cubic TiPbO3 (Pm-3m starting model) was studied in HSE06, where its computed smallest direct gap equals 2.732 eV.
Within PBE+D3(BJ), 1T-HfSe2 [P-3m1] (+2.25% shear strain between [11-20] and [0001]) is found to have a computed smallest direct gap of 1.346 eV. In the lab, unstrained HfSe2 (1T, P-3m1) shows a smallest direct gap of 2.02 eV (reflectivity).
La2NCl3 [Ibam] (+1% biaxial strain in the (001) plane) was studied in PBEsol, where its unit-cell parameter a equals 6.889 Å, its lattice parameter b equals 13.83 Å, its c-axis lattice parameter equals 6.040 Å, its mass per unit volume equals 4.597 g/cc, its mean nearest-neighbour (NN) spacing equals 2.626 Å and its shortest Cl–neighbor distance in the first coordination shell equals 2.878 Å. In the lab, La2NCl3 (Ibam) shows a = 13.758, b = 6.922, c = 6.185 Å (on the paper's own axes).
Within rSCAN, MoAl2 [Fm-3m, No. 225] is found to have a DOS within ~0.2 eV of E_F of 0.516 states/eV per atom, a mean Fermi speed of 5.845 10⁵ m/s and a spin polarization near the Fermi level of -25.26 %.
Within PET-OMAD-S (machine-learned potential), SnSiGe2 [P-4m2, No. 115] is found to have a cell volume per atom of 24.6 A^3/atom.
AlBN2 [P-6m2, No. 187] (under an applied pressure of 4.5 GPa) was studied in PBE+D3, where its computed band gap E_g equals 1.98 eV.
fcc Pt was studied in LDA, where its cell volume per atom equals 14.7 A^3/atom. Experiment gives it a volume of 15.08 Å³/atom (diffraction).
NbInS4 [P-6m2, No. 187] (uniaxially strained by +1% along [11-20]) was studied in optB86b-vdW, where its DOS within ~0.2 eV of E_F equals 0.989 states/eV per atom.
Within MEAM (force field), rock salt TiN [Fm-3m, No. 225] (uniaxially strained by -3.6% along [111]) (remark: without LO-TO splitting) is found to have an ω_max(Γ) of 489 cm-1.
Within PW91, NiCo2Fe3 [P4/mmm, No. 123] is found to have a magnetic moment of 2.01 Bohr magnetons per atom.
Ti3TaSi4 [Pmmm, No. 47] ((001) plane strained biaxially by -0.8%) was studied in PBE, where its DOS within ~0.2 eV of E_F equals 0.609 states/eV per atom, its E_strained − E_unstrained equals 1.235 meV atom⁻¹ and its half-trace of the in-plane stress tensor (compression negative) equals -1.326 GPa.
Within r2SCAN, Pb2ScTaO6 [Amm2] (remark: doubtful) is found to have an average electron effective mass of 0.37 m_e.
Within r2SCAN+rVV10, MoW2NbS8 [P-6m2, No. 187] is found to have a cell volume per atom of 18.4 A^3/atom.
Mg6S3SeTe2 [P3m1, No. 156] was studied in PET-OMAD-S (machine-learned potential), where its elastic stiffness c44 equals 10.43 GPa.
Al3P2As [C222, No. 21] (+2.4% (001) biaxial strain, out-of-plane dimension fixed) was studied in PET-OMat-S (machine-learned potential), where its E_strained − E_unstrained equals 12.96 meV atom⁻¹ and its half-trace of the in-plane stress tensor (compression negative) equals 3.793 GPa.
Within WC, LaYGa2O6 [P3m1] is found to have an average electron effective mass of 0.32 m_e.